Calculated properties

compound, symmetry, case, experiment, method, result
VYS4, I41/a, -, -, PBE0-1/3+SOC, computed minimum direct energy gap 2.635 eV
InCsBr2, R-3m, -, -, WC, computed minimum direct energy gap 2.825 eV
chalcopyrite silver aluminum sulfide, I-42d, pressurized to 1.5 GPa, "AgAlS2 (chalcopyrite, I-42d) at ambient pressure: band gap 3.13 eV", r2SCANh, computed minimum direct energy gap 3.256 eV
Zn3CdSe4, Amm2, -, "Zn3CdSe4 (alloy, F-43m): band gap 2.46 eV (film, 15 K, photoluminescence)", r²SCAN, computed minimum direct energy gap 1.606 eV
AlSc2Y3N6, P4/mmm, -, -, HSE12, computed minimum direct energy gap 1.366 eV; G_Hill 146.4 GPa; isotropic Young's modulus in the Voigt–Reuss–Hill (VRH) scheme 350.6 GPa; single-crystal elastic constant C11 389.9 GPa; single-crystal elastic constant C12 77.27 GPa; single-crystal elastic constant C13 106.3 GPa
Ga2Ag2GeO6, C2/m, pressurized to 3 GPa, -, HSE06, computed minimum direct energy gap 2.571 eV
ScNa2O6Cl, R-3, -, -, HSE06, computed minimum direct energy gap 3.168 eV
LiClF, I4/mmm, -, -, HSE06, computed minimum direct energy gap 3.151 eV
Al3InSc2N6, P-3m1, -, -, GAM, computed minimum direct energy gap 1.880 eV
SnHfZn2Mg2O8, C2/m, -, -, HSE06, computed minimum direct energy gap 4.362 eV
Pt2Cs4S2TeSe, Cm, pressurized to 2 GPa, -, DD-PBE0, computed minimum direct energy gap 2.513 eV
ZrTlCsF6, P312, -, -, HSE06, computed minimum direct energy gap 6.460 eV
BiPO4, Cmcm, at 2 GPa, -, GGA-PBEsol, computed minimum direct energy gap 4.135 eV
NaF3, R-3m, -, -, TASK, computed minimum direct energy gap 3.226 eV
La2MgSiO6, I4/m, -, -, PBEsol+D3(BJ), computed minimum direct energy gap 3.599 eV
Ba3SrO4, Pm-3m, +3% shear strain between [110] and [001], -, GGA-PBEsol, computed minimum direct energy gap 1.935 eV
Ti2Si3C5, P3m1, -, -, OFR2, computed minimum direct energy gap 0.855 eV
ZnMgSSe, P-4m2, "+3% biaxial strain in (001), no Poisson relaxation", -, r2SCAN0, computed minimum direct energy gap 3.971 eV
GaAl3AsSb3, R3m, +3% uniaxial strain along [1-100], -, HSE06, computed minimum direct energy gap 0.642 eV
GaCd2AgTe4, I-42m, -, -, LDA, computed minimum direct energy gap 0.286 eV
Zn2Mg3O5, I4/mmm, pressurized to 3 GPa, -, SCAN+rVV10, computed minimum direct energy gap 3.931 eV
Ag2HgSnS3Se, Cm, +1% uniaxial strain along [010], -, HSE06, computed minimum direct energy gap 0.861 eV; total energy per atom referenced to zero strain 0.347 meV atom⁻¹; stress along the uniaxial loading direction (positive for tension) 0.482 GPa
Rb2HOBr, P21/m, -1% uniaxial deformation along [001], -, r²SCAN, computed minimum direct energy gap 4.082 eV
SrAl2Si2O8, P-3, -, -, HSE06, computed minimum direct energy gap 6.824 eV
Mg2Cd3Se5, R3m, sheared by +2.4% between the [1-100] and [11-20] axes, -, HLE17, computed minimum direct energy gap 1.887 eV
HgZnTe2, P3m1, "biaxial ε_∥ = -3%, (11-20) plane", -, HSE06, computed minimum direct energy gap 0.787 eV; total energy per atom referenced to zero strain 13.96 meV atom⁻¹; mean in-plane normal stress in the tension-positive convention -2.214 GPa
Al5AsSb4, Imm2, pressurized to 2 GPa, -, HLE16, computed minimum direct energy gap 1.456 eV
Cu2CdSiSe4, I-42m, -, -, HISS, computed minimum direct energy gap 2.092 eV; hole effective mass m_h* harmonically averaged over directions 0.362 m₀
HgCu2SiS4, Pc, -, -, HSE06, computed minimum direct energy gap 1.961 eV
AuKRbSb, P21/m, -, -, rev-vdW-DF2, computed minimum direct energy gap 0.975 eV
CIN, R3m, at 3 GPa, -, HSE12, computed minimum direct energy gap 5.862 eV
orthorhombic ZnGeN2, Pna21, "+2% uniaxial strain along [100], other dimensions held", "unstrained ZnGeN2 (Pna21): band gap 3.2 eV (powder, diffuse reflectance at room temperature)", HSE06, computed minimum direct energy gap 3.158 eV